Computed values

Within revTPSS, W3Mo5N8 in P3m1 (remark: doubtful: the average over energy may be far from the value at the Fermi level itself, and can even change the other way) is found to have a density of states within about 0.4 eV of the Fermi level of 0.395 states/eV per atom.
Within DFT-PBE, CoNi3Si8 in Cmmm is found to have a formation energy of -0.40 eV per atom.
Ag2FeO2 in R-3m was studied in DFT-PBE, where its density equals 8.088 g/cm³, its mean distance to the nearest neighbour equals 2.268 Å, its lattice constant a equals 2.861 Å, its lattice constant c equals 26.37 Å and its mean distance from the Fe site to its 6 nearest neighbours equals 1.935 Å.
Ge5Si9 in R3m was studied in DFT-PBE, where its elastic constant C13 equals 31.78 GPa, its elastic constant C33 equals 170.0 GPa, its elastic constant C44 equals 51.80 GPa, its Poisson's ratio (Hill average) equals 0.205, its Vickers hardness (empirical estimate) equals 8.682 GPa and its longitudinal speed of sound in a polycrystal equals 6.757 km/s.
Within DFT-PBE, AuCu3-type YSn3 (in the unit cell of YIn3) is found to have a bulk modulus of 70 GPa.
Within DFT (LDA), Pb2HfNbO6 in P4/mmm is found to have a density of states within about 0.2 eV of the Fermi level of 0.444 states/eV per atom.
Experiment gives unstrained BaTiO3 (P4mm) a highest zone-centre phonon of 515 cm⁻¹ (single crystal, Raman). tetragonal BaTiO3 (+1.5% biaxial strain in (001), no Poisson relaxation) was studied in DFT-PBE (remark: without LO-TO splitting), where its highest zone-center phonon equals 577 cm⁻¹.
MgZnO2 in P3m1 (-1.5% [11-20] uniaxial strain) was studied in PET-OMAD-S (machine-learned potential), where its volume equals 11.8 Å³ per atom.
Ta3Nb2C5 in R-3m (under biaxial strain of -1% in the (0001) plane) was studied in PET-MAD-S 1.6 (machine-learned potential), where its energy relative to the unstrained cell equals 2.485 meV/atom and its mean in-plane stress, positive in tension equals -3.565 GPa.
Cu2Au in P63/mmc (at 6 GPa) was studied in WC, where its density of states within about 0.2 eV of the Fermi level equals 0.272 states/eV per atom.
Within WC, BeZnSeTe in P3m1 (remark: doubtful) is found to have a bulk modulus of 65 GPa.
HfPtTe4 in P2/m (at 4 GPa) was studied in r²SCAN+D3(BJ), where its density of states within about 0.2 eV of the Fermi level equals 0.321 states/eV per atom.
WMoS6 in P4/mmm was studied in PET-OMAD-S (machine-learned potential), where its lowest optical phonon at the zone centre (negative if imaginary) equals -44.97 cm⁻¹.
Within revTPSS, Li2SnTeO6 in R3 is found to have a formation energy of -1.62 eV per atom.
Within DFT-PBE, La2Co3 in Cmce is found to have a magnetic moment of 0.40 μB per atom.
Ga3P2As in Cc (-2% biaxial strain in the (001) plane) was studied in DFT-PBEsol, where its calculated band gap equals 1.18 eV.